{"compound": "AgInSeS", "space_group": "Cc, #9", "method": "DFT-HSE06", "computed band gap Eg [eV]": 1.22}
{"compound": "K2Fe(SO4)2·6H2O", "space_group": "P21/c", "method": "DFT-HSE06", "computed band gap Eg [eV]": 4.33}
{"compound": "CeNiPuO6", "space_group": "P-31c, #163", "method": "r2SCAN+U", "computed band gap Eg [eV]": 0.81}
{"compound": "SrS2", "space_group": "Immm, #71", "method": "DFT-HSE06", "computed band gap Eg [eV]": 1.58, "lab value": "SrS2 (C2/c): band gap 2.47 eV (nanostructure, diffuse reflectance)"}
{"compound": "CaZn2P2", "space_group": "P-3m1, #164", "method": "GW (G0W0@r2SCAN)", "computed band gap Eg [eV]": 1.77}
{"compound": "YZnF5", "space_group": "C2/c, #15", "method": "GW (G0W0@r2SCAN)", "computed band gap Eg [eV]": 9.77}
{"compound": "MgMnVO4", "space_group": "C2221", "method": "DFT-HSE06", "computed band gap Eg [eV]": 2.67}
{"compound": "KSi2BO6", "space_group": "P212121, #19", "method": "DFT-HSE06", "computed band gap Eg [eV]": 7.34}
{"compound": "KBa3IrO6", "space_group": "R-3c, #167", "method": "DFT-HSE06", "computed band gap Eg [eV]": 1.58}
{"compound": "Rb3CaCu2F9", "space_group": "P-3m1, #164", "method": "DFT-HSE06", "computed band gap Eg [eV]": 3.42}
{"compound": "Li2NbBr6", "space_group": "R-3, #148", "method": "DFT-HSE06", "computed band gap Eg [eV]": 1.31}
{"compound": "Ba7SrCu7CoO24", "space_group": "R3m, #160", "method": "DFT-r2SCAN", "computed band gap Eg [eV]": 0.00}